PrAu2Si2 (I4/mmm): theory against experiment

Lattice constant c. Calculations give 10.25 Å with PBEsol. Experiment gives 10.223 Å (ThCr2Si2-type tetragonal, 300 K, powder X-ray diffraction) and 10.19 Å (ThCr2Si2 type, X-ray powder diffraction).

Volume. Calculations give 19.5 Å³/atom with PBE, 18.51 Å³/atom with PBEsol, 19.2 Å³/atom with r²SCAN and 19.66 Å³/atom with MACE-MPA-0 (machine-learned potential). In the lab it is 18.87 Å³/atom (diffraction).

Band gap. Calculations give 0.00 eV with r²SCAN and 0.00 eV with PBEsol. Experiment gives 0 eV (metallic, no gap).